Task: estimate the RPA@r²SCAN result for zinc-blende BeS (space group F-43m).
Answer: formation enthalpy -1.4 eV per atom
As measured, it has a formation enthalpy of -234.3 kJ/mol (298 K).

Task: estimate the DFT-r2SCAN result for Mo6RhAg (space group Pm-3).
Answer: formation enthalpy 0.2 eV per atom

Q: What does optB88-vdW give for Mn3Cu (space group #221) (remark: doubtful: it includes the strain energy of another functional's geometry)?
A: The formation enthalpy is 0.2 eV per atom.

Q: What does DFT-PBEsol give for VW2S4 (space group #12)?
A: The formation enthalpy is -0.8 eV per atom.

Task: estimate the OFR2 result for IrAl (space group #123).
Answer: formation enthalpy -1.0 eV per atom
Measurements on IrAl (Pm-3m) find a formation enthalpy of -0.961 eV per atom (give or take 0.018, by direct synthesis calorimetry).

Task: estimate the DFT (LDA) result for K4CdAs2 (space group #166).
Answer: formation enthalpy -0.4 eV per atom

Q: What does DFT-r2SCAN give for CaLaPt2As2 (space group #164)?
A: The formation enthalpy is -1.3 eV per atom.

Q: What does PET-OMat-S (machine-learned potential) give for W3RhAl4 (space group #65)?
A: The formation enthalpy is -0.1 eV per atom.

Q: What does DFT-HSE06 give for WRuNi2 (space group #123)?
A: The formation enthalpy is 0.1 eV per atom.

Task: estimate the optB86b-vdW result for HfZrVN3 (space group #187) (remark: doubtful: it includes the strain energy of another functional's geometry).
Answer: formation enthalpy -1.6 eV per atom

Task: estimate the DFT-PBEsol result for ordered Ge0.25Si0.75O2 (space group #47).
Answer: formation enthalpy -2.5 eV per atom

Task: estimate the DFT-PBEsol result for KMgBiCl6 (space group #149).
Answer: formation enthalpy -1.6 eV per atom

Task: estimate the rVV10 result for TaSn3S5Se3 (space group #6).
Answer: formation enthalpy -0.5 eV per atom

Q: What does r²SCAN+rVV10 give for Sc3Pb2 (space group #166)?
A: The formation enthalpy is -0.4 eV per atom.

Q: What does AM05 give for Hf2Au3Rh (space group #99) (remark: doubtful: it includes the strain energy of another functional's geometry)?
A: The formation enthalpy is -0.7 eV per atom.

Q: What does vdW-DF-cx give for VWCN (space group #166) (remark: doubtful: it includes the strain energy of another functional's geometry)?
A: The formation enthalpy is -0.4 eV per atom.

Task: estimate the DFT-HSE06 result for YPdAuAg (space group #119) (remark: doubtful: it includes the strain energy of another functional's geometry).
Answer: formation enthalpy -0.7 eV per atom

Task: estimate the DFT (LDA) result for AgGa2AsTe2 (space group #119).
Answer: formation enthalpy -0.2 eV per atom

Task: estimate the mBEEF result for B19 VPt (space group Pmma).
Answer: formation enthalpy -0.7 eV per atom

Q: What does DFT-r2SCAN give for GaHCl (space group #139)?
A: The formation enthalpy is -0.5 eV per atom.

Q: What does DFT (LDA) give for Y3C (space group R-3m)?
A: The formation enthalpy is -0.2 eV per atom.

Q: What does DFT-HSE06 give for HfIr2Zn (space group Fm-3m)?
A: The formation enthalpy is -0.9 eV per atom.

Task: estimate the BLYP result for Zr6Cr3IrPt2 (space group Cmmm) (remark: doubtful: it includes the strain energy of another functional's geometry).
Answer: formation enthalpy -0.5 eV per atom

Task: estimate the r²SCAN+rVV10 result for Ni2AlSi2 (space group #164).
Answer: formation enthalpy -0.4 eV per atom